HSE predicts that Sc3CoIn (space group P63/mmc, #194) has a computed band gap of 0.00 eV.

HSE06@PBE predicts that a sheet of CdCl2 (space group R-3m) (1 layer) has a computed band gap of 5.31 eV. Experimentally, bulk CdCl2 (R-3m) has a band gap of 6.4 eV (single crystal, near-normal-incidence reflectance).

HSEsol predicts that Sc4P3Se (space group Pm-3m) has a computed band gap of 0.00 eV.

PBEsol+DMFT predicts that Mn2Ga2AlIn (space group Amm2, #38) has a computed band gap of 0.00 eV.